Calculated properties

compound; space group; system; observed; functional; remark; result
Nb2TiSiC4; P3m1; -; -; LDA (VWN); -; electronic density of states near the Fermi level (within about 0.2 eV) 0.492 states/eV per atom
Hf2Ti4NiSb; Pm; +1.6% biaxial strain in the (100) plane; -; SCAN+rVV10; -; electronic density of states near the Fermi level (within about 0.2 eV) 0.974 states/eV per atom
D019 WCo₃; -; +1.6% (101̄0) biaxial strain, out-of-plane dimension fixed; -; DFT (PBEsol); -; "electronic density of states near the Fermi level (within about 0.2 eV) 0.736 states/eV per atom; degree of spin polarisation around EF -7.48 %; largest atomic spin magnetic moment 0.366 μB; mean in-plane stress σ∥ (positive = tensile) 10.76 GPa"
PdAgSn₄; #123; -; -; DFT (r2SCAN); -; "electronic density of states near the Fermi level (within about 0.2 eV) 0.362 states/eV per atom; GH 12.68 GPa; Hill Young's modulus EH 36.00 GPa; C11 97.93 GPa; C12 64.48 GPa; C13 63.52 GPa"
L10 NiFe; P4/mmm; -; NiFe (alloy, Fm-3m): ordered moment = 2.6 μB (for Fe, neutron diffuse scattering); DFT (r2SCAN); -; "electronic density of states near the Fermi level (within about 0.2 eV) 0.605 states/eV per atom; avg. Fermi velocity vF 5.308 10⁵ m/s; degree of spin polarisation around EF -56.00 %; largest atomic spin magnetic moment 2.953 μB"
ScAuTe₂; #166; -; -; DFT (PBEsol); -; "electronic density of states near the Fermi level (within about 0.2 eV) 0.192 states/eV per atom; avg. Fermi velocity vF 3.989 10⁵ m/s"
CuSn; I4/mmm; -; -; DFT (PBEsol); -; "electronic density of states near the Fermi level (within about 0.2 eV) 0.351 states/eV per atom; avg. Fermi velocity vF 10.23 10⁵ m/s"
ThCr2Si2-type BaRh2As2; I4/mmm; -; -; DFT (PBEsol); -; electronic density of states near the Fermi level (within about 0.2 eV) 0.640 states/eV per atom
VRuFePt; #47; -; -; DFT (PBEsol); doubtful; "electronic density of states near the Fermi level (within about 0.2 eV) 0.810 states/eV per atom; avg. Fermi velocity vF 3.623 10⁵ m/s; degree of spin polarisation around EF -16.28 %; largest atomic spin magnetic moment 1.767 μB"
Ti₂Al₂C₃; #12; -; -; DFT (r2SCAN); -; electronic density of states near the Fermi level (within about 0.2 eV) 0.343 states/eV per atom
Y₂Ni₃TlGe₄; #115; -; -; vdW-DF-cx; -; electronic density of states near the Fermi level (within about 0.2 eV) 0.354 states/eV per atom
SrPtGa₆; #123; -; -; hybrid DFT (HSE06); -; electronic density of states near the Fermi level (within about 0.2 eV) 0.236 states/eV per atom
Ga₂AlBP₃Sb; #156; -0.75% isotropic strain within the (0001) plane; -; r2SCAN-L; -; electronic density of states near the Fermi level (within about 0.2 eV) 0.141 states/eV per atom
Rh3NiGa2; P-3m1; -; -; BEEF-vdW; -; "electronic density of states near the Fermi level (within about 0.2 eV) 0.814 states/eV per atom; degree of spin polarisation around EF -46.11 %; largest atomic spin magnetic moment 0.725 μB"
NbZn₄; #166; -; -; r2SCAN+rVV10; -; electronic density of states near the Fermi level (within about 0.2 eV) 0.457 states/eV per atom
In2Al2PAs3; Cmmm; -; -; rMS-RPBEl; -; electronic density of states near the Fermi level (within about 0.2 eV) 0.454 states/eV per atom
LaAu₄Ag; #216; -; -; hybrid DFT (HSE06); -; electronic density of states near the Fermi level (within about 0.2 eV) 0.471 states/eV per atom
Co₂TiSi₂; #139; -; -; MVS; -; electronic density of states near the Fermi level (within about 0.2 eV) 0.552 states/eV per atom
NbSnSe₄; #12; constrained to the NbSnS₄ lattice; -; DFT-LDA; -; electronic density of states near the Fermi level (within about 0.2 eV) 0.378 states/eV per atom
Al4NP2Sb; Amm2; +1.5% shear strain between [010] and [001]; -; LAK; -; electronic density of states near the Fermi level (within about 0.2 eV) 0.111 states/eV per atom
SrAuNiBiSb; #129; -; -; DFT-LDA; -; electronic density of states near the Fermi level (within about 0.2 eV) 0.386 states/eV per atom
Nb3W2Mo3; Immm; -1% biaxial strain in the (001) plane; -; DFT (r2SCAN); -; "electronic density of states near the Fermi level (within about 0.2 eV) 0.446 states/eV per atom; E_strain 4.256 meV atom⁻¹; mean in-plane stress σ∥ (positive = tensile) -4.303 GPa"
α-MoB; -; -4.5% uniaxial deformation along [001]; -; DFT-LDA; -; electronic density of states near the Fermi level (within about 0.2 eV) 0.331 states/eV per atom
WAlO₄; #65; -; -; BEEF-vdW; -; electronic density of states near the Fermi level (within about 0.2 eV) 0.202 states/eV per atom